crystal, symmetry, system, method, remark, result, measured
(110)-oriented In5AgMg4 surface, P4/mmm, 6.8 Å thin film, DFT-LDA, -, work function 3.83 eV, -
(110)-oriented Ni4CoFe surface, Pmm2, 8.0 Å thin film, r2SCAN meta-GGA, -, work function 4.97 eV, -
Au8Ca3Si3, P-1, "neutral Si_Au (site 4 of 4), 28-atom supercell, referenced to the pure elements", PET-OMat-S (machine-learned potential), -, defect formation energy 0.72 eV, -
Au2Nb, P6/mmm, "Ag_Nb, 1 in every 9 substituted", HISS, -, density of states within about 0.4 eV of the Fermi energy 0.304 states/eV per atom, -
In3Ga4P6As, Cm, -, r2SCAN meta-GGA, -, lattice parameter along the a axis 17.54 angstrom; lattice parameter b 4.005 angstrom; lattice constant c 9.839 angstrom, -
SnCuY3S7, P6_3, "Se_S (site 1 of 3), 1 in every 14 substituted", r2SCAN meta-GGA, -, lattice parameter along the a axis 9.786 angstrom; lattice constant c 6.293 angstrom; average nearest-neighbor distance at the doped site 2.477 angstrom; volumetric strain based on volume per atom 1.565 %, -
Ta2N, P-31m, "(11-20) surface, 7.9 Å film", r2SCAN meta-GGA, -, avg. NN distance rNN 2.103 angstrom; extent of the slab's atomic coordinates along the surface normal 6.606 angstrom; min. internuclear distance 2.072 angstrom, -
ZnPt2SrGe, -, "(100) surface slab, thickness ≈ 9 Å, indices referred to the ordered cell, Pd substituted for the outermost Pt", HSE12s, -, calculated bandgap energy 0.00 eV, -
(010)-oriented TiMn2Se4 surface, Cm, 3.5 Å thin film, HSE06 hybrid DFT, -, magnetic moment 1.43 Bohr magnetons per atom, -
zircon-type VYO4, -, -, GGA-PBEsol, -, lattice parameter along the a axis 7.111 angstrom; lattice constant c 6.242 angstrom, "a = 7.1, c = 6.27 Å (X-ray diffraction)"
demicheleite-(Cl) (BiSCl), Pnma, "Sb substituting for S, 25% Sb", LDA (VWN), -, calculated widest band gap in the vicinity of the Fermi level 0.690 eV; calculated occupied-unoccupied gap 0.000 eV, undoped BiSCl (Pnma): band gap = 1.89 eV (experimental value quoted from Springer Materials)
Al2Ga3NP4, Cm, -, r2SCAN+D3(BJ), doubtful: it includes the strain energy of another functional's geometry, enthalpy of formation -0.56 eV per atom, -
ZnCd5S6, Pm, "neutral V_S (site 4 of 6), 24-atom host supercell", BEEF-vdW, -, calculated widest band gap in the vicinity of the Fermi level 1.279 eV; calculated occupied-unoccupied gap 1.279 eV, -
NiAsS, P2_13, "neutral V_Ni, 24-atom supercell, referenced to the pure elements", GGA-PBEsol, -, defect formation energy 1.92 eV, -
HfGe, Fm-3m, "Si substituting for Ge, 1 in 16", r2SCAN+SOC, -, density of states within about 0.4 eV of the Fermi energy 0.209 states/eV per atom, -
(11-20)-oriented BiMnCsCl6 surface, P312, 3.4 Å thin film, r2SCAN meta-GGA, -, surface energy σ 0.18 J/m^2, -